Computed values

Ti3CoS6 in R-3 was studied in r2SCAN meta-GGA, where its cell volume per atom equals 16.5 A^3/atom.
MgInN in P4/nmm, tetragonal was studied in DFT-LDA, where its cell volume per atom equals 15.3 A^3/atom.
Within PET-MAD-S 1.6 (machine-learned potential), C2GeSi in R3m, rhombohedral is found to have a cell volume per atom of 11.9 A^3/atom.
When unstrained YbAsO4 (I41/amd) is measured, the volume is 12.64 Å³/atom (293 K, diffraction). ytterbium arsenate (YbAsO4) in I4_1/amd, tetragonal ([001] axis strained uniaxially by +3%) was studied in DFT (PBEsol), where its cell volume per atom equals 12.7 A^3/atom.
PtNiGe2 in Pm, monoclinic ((100) in-plane biaxial strain of -1.2%) was studied in DFT (PBEsol), where its cell volume per atom equals 14.6 A^3/atom.
PdAuAg2Sn6 in P2, monoclinic was studied in MACE-MPA-0 (machine-learned potential), where its cell volume per atom equals 23.9 A^3/atom.
Within PET-MAD-S 1.6 (machine-learned potential), InSbS2 in C2/m, monoclinic is found to have a cell volume per atom of 26.9 A^3/atom.
Ba2SrV2O8 in R-3m, rhombohedral was studied in HSE06 hybrid DFT, where its cell volume per atom equals 15.5 A^3/atom.
Fe4CoNi15 in P4/mmm, tetragonal (under 3 GPa) was studied in MACE-MPA-0 (machine-learned potential), where its cell volume per atom equals 11.0 A^3/atom.
CaSbAsO6 in P312, trigonal was studied in SevenNet-0 (machine-learned potential), where its cell volume per atom equals 13.0 A^3/atom.
TaMo4 in C2/m, monoclinic was studied in MACE-MPA-0 (machine-learned potential), where its cell volume per atom equals 16.2 A^3/atom.
Fe2Rh3Pt2Ni in Pmm2 was studied in MACE-MPA-0 (machine-learned potential), where its cell volume per atom equals 13.8 A^3/atom.